Crystal; Space group; System; Theory; Remark; Result; experiment
pseudobrookite Fe2TiO5; -; -; PBEsol+DMFT at 600 K with no U on the anions, paramagnetic, at long wavelengths; -; long-wave refractive index by DMFT 2.13; refractive index = 2.39 (pseudobrookite, at 589 nm)
stannite Cu2CdSiTe4; -; -; Boltzmann equation in r2SCAN; -; "ratio of the best direction's lattice thermal conductivity to the worst's at 300 K by the Boltzmann equation in r2SCAN 1.28; lattice thermal conductivity in its worst direction at 300 K by the Boltzmann equation in r2SCAN 4.12 W/(m K); mean width of the phonons, as a share of their frequency, at 300 K by the Boltzmann equation in r2SCAN 1.51 %; mean lattice thermal conductivity in r2SCAN at 300 K 4.9 W/(m K)"; -
beta-Gd2B4O9; -; (100)-oriented surface; r2SCAN; -; surface energy 0.88 J/m2; -
Li2Ca3N6; P63/mcm; -; r2SCAN; -; bulk modulus 75 GPa; -
RbPO2F2; Pnma; -; r2SCAN; -; volume 16.7 Å³/atom; volume = 17.12 Å³/atom (diffraction)
HfZr2N; C2221; -; r2SCAN; -; volume 18.0 Å³/atom; -
SrY2Cu2O6; I4/mmm; -; r2SCAN+U; -; volume 12.4 Å³/atom; -
Sc3S4; I4/mmm; -; r2SCAN; -; "share of the positive part of the expansion at 300 K that modes with a negative Grüneisen parameter cancel, by r2SCAN 0.00 %; mean linear thermal expansion at 300 K in the full quasi-harmonic approximation by r2SCAN 11.5 10⁻⁶/K"; -
LaZrIr; Cmcm; -; r2SCAN; -; magnetic moment 0.00 μB/atom; -
Mg6TiO8; Fm-3m; -; DD-r2SCANH; -; excess of the least direct gap over the band gap by DD-r2SCANH 0.03 eV; -
NaFeSnO4; Pmc21; -; r2SCAN+U; -; volume 11.3 Å³/atom; -
CdZn3Se4; P-43m; temperature: 300; Boltzmann equation in PET-MAD, on a structure that the potential relaxed and DFT didn't; -; "share of the lattice thermal conductivity that is tunnelling between modes at 300 K by the Boltzmann equation in a learned potential 1.74 %; share of the heat-carrying phonons' scattering that is by four-phonon collisions at 300 K by the Boltzmann equation in a learned potential 17.4 %; free path beyond which half of the heat is carried at 300 K by the Boltzmann equation in a learned potential 104.2 nm; lattice thermal conductivity along a at 300 K by the Boltzmann equation in a learned potential 8.59 W/(m K); lattice thermal conductivity along b at 300 K by the Boltzmann equation in a learned potential 8.59 W/(m K); lattice thermal conductivity along c at 300 K by the Boltzmann equation in a learned potential 8.59 W/(m K)"; -
MgHg4Te5; I-4m2; -; r2SCAN+rVV10; -; volume 34.5 Å³/atom; -
LaGdO2; R-3m; (10-14) surface; r2SCAN; -; work function 2.65 eV; -
UIr2Ge2; P4/nmm; -; Meep, on r2SCAN; -; "wire-grid extinction ratio at 193 nm 27.9 dB; wire-grid transmittance at 193 nm 28 %"; -
Ni3(PO4)2; Cmce; -; r2SCAN+U; -; calculated least direct gap 3.84 eV; Ni3(PO4)2 (P21/c): band gap = 4.74 eV (powder, diffuse reflectance)
CuGaO3; R-3; -; r2SCAN+U; -; calculated least direct gap 1.38 eV; -
RbLiZnS2; I-4m2; temperature: 300, grain: 50; PBEsol; -; lattice thermal conductivity along c at 300 K by the Boltzmann equation in PBEsol 1.49 W/(m K); -
Y5Si3; P63/mcm; -; r2SCAN; -; "root-mean-square Fermi velocity 2.23 10⁵ m/s; plasma frequency along a 1.62 eV; plasma frequency along b 1.62 eV; plasma frequency along c 1.70 eV"; -
BaAl3Si; I4mm; -; r2SCAN, for the best-conducting or the mean polarisation; above a zero of ε1 at 1.44 eV that is too damped to count; energy of the lowest plasmon for the best-conducting or the mean polarisation 12.41 eV; -
MnFe3Al4; P4/mmm; NSP calculation; r2SCAN; -; "density 5.90 g/cm³; cohesive energy 3.96 eV/atom; states at Fermi level 1.428 per eV per atom"; -
SrPtSn; Pnma; wavelength: 827, thickness: 10; r2SCAN; -; "yellowness b* 1; chroma C* 9; share of sunlight that a flat surface absorbs 45 %; transmittance of daylight through a film 10 nm thick 42 %; width of the hyperbolic range of photon energy 0.00 eV; contrast of the reflectance between polarisations at 827 nm 15 points"; -
ε-Ag2V4O11; -; -; r2SCAN; -; calculated band gap 0.82 eV; Ag2V4O11 (C2/m): band gap = 2.1 eV (nanostructure, UV-vis absorption)
Ba3(BO3)As; P63/mmc; -; r2SCAN+rVV10; -; "lattice thermal conductivity along a at 300 K by the Boltzmann equation in r2SCAN 2.10 W/(m K); lattice thermal conductivity along b at 300 K by the Boltzmann equation in r2SCAN 2.10 W/(m K); lattice thermal conductivity along c at 300 K by the Boltzmann equation in r2SCAN 1.53 W/(m K); free path beyond which half of the heat is carried at 300 K by the Boltzmann equation in r2SCAN 24.3 nm; mean lattice thermal conductivity with one isotope of each element at 300 K by the Boltzmann equation in r2SCAN 1.99 W/(m K); share of the heat-carrying phonons' scattering that is by four-phonon collisions at 300 K by the Boltzmann equation in r2SCAN 11.0 %"; -